Calculated properties

With HSE06 hybrid DFT, we obtain for the (001) facet of rock salt FRb (17.2 Å thick) a CBM depth below vacuum of 0.55 eV.

With DFT (PBEsol), we obtain for the point defect V(O)× (site 3 of 4) in CdMg₄O₆Zn [#10] (24-atom supercell, referenced to the pure elements) a ΔEf of 6.66 eV.

Calculations on HgZnSeTe [R3m] with r2SCAN meta-GGA (remark: doubtful: it includes the strain energy of another functional's geometry) yield a ΔEf of -0.44 eV/atom.

With r2SCAN+rVV10, we obtain for the (100) surface of RuC2 [Pmmn] (5.1 Å film) (remark: doubtful: it includes the strain energy of another functional's geometry) a surface energy σ of 3.39 J m-2.

When I2Pb (R-3m) is measured, the volume is 41.84 Å³/atom (diffraction). Calculations on 6R-I₂Pb [#166] with revPBE+D3(BJ) yield a cell volume per atom of 41.3 Å^3/atom.

With PET-OMat-S (machine-learned potential), we obtain for Na2CuTiS4 [P-6m2] a stiffness matrix element C44 of 13.55 GPa and a VRH Poisson's ratio of 0.347.

Calculations on Sr2FeH6 [Fm-3m] with DFT (PBE) yield a length of lattice vector a of 7.442 Å, a density of 3.821 g/cm³, a mean nearest-neighbor separation of 1.845 Å and a smallest interatomic separation of 1.617 Å.

Calculations on Cs₂HgSTe [#26] with HSE06 hybrid DFT (remark: doubtful: it includes the strain energy of another functional's geometry) yield a ΔH_mix relative to Cs₂HgS₂ (Pbam) and Cs₂HgTe₂ (Pbam) of 13.62 meV per atom.

Calculations on the point defect I(Te) in ordered PbTe₀.₅S₀.₅ [#123] (1 of 8 replaced) with DFT (PBEsol) yield a length of lattice vector a of 4.396 Å, a length of lattice vector c of 6.223 Å, an average bond length at the dopant site (6 nearest neighbors) of 3.192 Å and a relative change in mean atomic volume of 0.529 %.

With DFT-LDA, we obtain for the point defect V(N)× (next to 3 Hf and 2 Mo) in HfMoN₂ [#187] (32-site supercell) a density of states within about 0.4 eV of the Fermi energy of 0.432 states/eV per atom.

With PET-MAD-S 1.6 (machine-learned potential), we obtain for Al₂Ga₃In₃Sb₈ [#8] a Hill shear modulus of 23.88 GPa, a Young's modulus (Voigt–Reuss–Hill average) of 60.99 GPa, a maximum phonon frequency at Γ (simulation cell) of 306.8 cm^-1, a ΔH_mix relative to Ga₃AlSb₄ (Amm2) and In₃AlSb₄ (Amm2) of 11.97 meV per atom, a VRH Poisson's ratio of 0.277 and an empirical-model Hv of 3.605 GPa.

With DFT (PBEsol), we obtain for the (100) facet of ordered Mg₀.₈Cd₀.₂S [#119] (6.0 Å thick) a CBM depth below vacuum of 3.40 eV.